Computed values

| compound | symmetry | theory | result | lab value |
|---|---|---|---|---|
| Rh2Sb3P3 | R-3 | DFT-r2SCAN | density ρ 6.71 g cm⁻³; energy relative to competing phases 122 meV per atom; atomization energy per atom 4.02 eV per atom | - |
| β-SrBr2 | Fm-3m | r2SCAN+rVV10 | volume 33 Å³ per atom | SrBr2 (P4/n): volume = 32.08 Å³/atom (diffraction) |